Ag1 F3 Mg1 (R-3c, no. 167) by r2SCAN+rVV10 → formation energy -2.80 eV per atom
Mn1 N1 Pd3 (Pm-3m, no. 221) by r²SCAN → formation energy 0.02 eV per atom
Sr2CaCl6 (P-62m) by r²SCAN → formation energy -2.79 eV per atom
Ir1 Mg1 (Pm-3m, no. 221) by r²SCAN → formation energy -0.31 eV per atom
Ca2 Mo1 O6 Pb1 (R3, no. 146) by r²SCAN → formation energy -2.48 eV per atom
Al1 Cs2 H5 (P4/mmm, no. 123) by r²SCAN → formation energy -0.32 eV per atom
Ce2 Os1 Pt1 (Amm2, no. 38) by r²SCAN → formation energy -0.64 eV per atom
MgNb2O6 (R3) by r2SCAN+rVV10 → formation energy -2.95 eV per atom [experimental value: MgNb2O6 (Pbcn): formation enthalpy -2576 kJ/mol (powder, DSC heat of reaction of MgO with Nb2O5)]
Al1 Ni1 Tb1 (P-62m, no. 189) by r²SCAN → formation energy -0.61 eV per atom
KNa2(BF4)3 (C222) by r2SCAN+rVV10 → formation energy -3.19 eV per atom
Au3 Ba1 Ca2 Pt1 (Imm2, no. 44) by PBE → formation energy -0.78 eV per atom
Ge1 O4 Pt1 (P2/m, no. 10) by r²SCAN → formation energy -1.18 eV per atom
Sr2AsCl (I41/amd) by r²SCAN → formation energy -1.99 eV per atom
hexagonal BaZrSe3 (P63/mmc) by r²SCAN → formation energy -1.88 eV per atom
Ba1 Sb3 Zn3 (C2/m, no. 12) by r²SCAN → formation energy -0.41 eV per atom
LaBiGeO5 (Cc) by r²SCAN → formation energy -2.30 eV per atom